DFT results

Calculations on γ-lithium orthoarsenate in Pnma (+1.5% biaxial strain in the (001) plane) with SevenNet-0+D3(BJ) (machine-learned potential) yield an average volume per atom of 11.0 Å^3/atom.
Calculations on strontium metaniobate in P4/mmm with HSE06@PBE yield a computed Eg (direct) of 4.031 eV. Measurements on SrNb2O6 (P21/c) find a band gap of 4.18 eV (powder, UV-vis diffuse reflectance absorption edge).
With PET-OMAD-S (machine-learned potential), we obtain for lautite (CuAsS) (+2% biaxial strain in the (001) plane) an average volume per atom of 19.2 Å^3/atom. In the lab, unstrained CuAsS (Pnma) shows a volume of 19.37 Å³/atom (diffraction).
With r2SCAN, we obtain for CaSrPt2O6 in P-6m2 an average volume per atom of 13.7 Å^3/atom.
With PBE+U, we obtain for MgMnSe₂ in P4̄m2 (at 1.5 GPa) a maximum spin magnetic moment on a single atom of 4.507 μB.
With PBEsol, we obtain for GeSn₂N₄ in P2₁/m a ρ of 5.727 g/cc, an average nearest-neighbor distance ⟨dNN⟩ of 1.923 Å, a unit-cell parameter a of 8.523 Å, a cell length b of 3.309 Å, a lattice constant c of 8.610 Å and a β (conventional cell) of 119.1 degrees.
With PBEsol, we obtain for CsPbBr2I in Imma (Imma order) an average volume per atom of 43.1 Å^3/atom.
Calculations on TiCoSi in Pnma with LAK (remark: doubtful: it includes the strain energy of another functional's geometry) yield a formation energy of -0.62 eV atom⁻¹.
With r2SCAN, we obtain for L12 Fe₃Pt (+1% biaxial strain in the (001) plane) a magnetic moment per atom of 2.32 μB per atom. Experiment gives unstrained Fe3Pt (Cu3Au (L1_2) type, ordered, Pm-3m) a saturation moment per atom of 2.2 μB (extrapolated to 0 K, magnetization).
Calculations on MgZnO₂ in I4̄2d with PBEsol yield a static dielectric constant of 7.4.
With PBEsol, we obtain for BaSrHfZrO₆ in Pmmm (+0.5% uniaxial strain along [001]) a maximum distance from O to its first-shell neighbors of 2.082 Å and an average lateral strain of -0.133 %.
Calculations on a freestanding sheet of HgSbSeS₂ (+0.8% biaxial strain in its plane) with HSE06@PBE yield an electron affinity (EA) of 4.53 eV.
Calculations on silicon(IV) oxide in I4₁/amd with BKS (force field) yield a relative energy E_rel (reference: Fddd structure) of -118.8 meV/atom.
With HSE06, we obtain for Y₄Sb₂Te₃ in P4̄3m (on the lattice of Y4As2Te3) a computed band gap of 0.00 eV.
With PBEsol, we obtain for cubic trisilicon tetranitride (-1.2% biaxial strain in the (001) plane) a strain-induced change in total energy of 4.647 meV/atom and a mean biaxial stress (tension positive) of -7.451 GPa.
Calculations on cubic diindium trioxide (-2% biaxial strain in the (001) plane) with r2SCAN yield an average volume per atom of 12.9 Å^3/atom. As measured, unstrained In2O3 (Ia-3) has a volume of 12.94 Å³/atom (diffraction).